Computed values

We ran r2SCAN+D3(BJ) on Mg3O4Zn (#187) (+3% uniaxial strain along [11-20], other dimensions held) and found that its computed smallest direct gap is 3.196 eV.
When CsHgF (P4/nmm) is calculated with HSE06 (remark: doubtful: it relaxed to a cell whose proportions differ from the given one's by over 8%), the computed smallest direct gap is 3.127 eV.
We ran HSE06 on bismuth tantalate (BiTaO4) (#88) and found that its computed smallest direct gap is 4.835 eV. In the lab, BiTaO4 (P-1) shows a band gap of 2.77 eV (powder, UV-visible diffuse reflectance).
We ran HSE06 on Ge4Si3Zr (#160) and found that its computed smallest direct gap is 1.010 eV and its hole mass (harmonic mean over directions) is 0.241 m_e.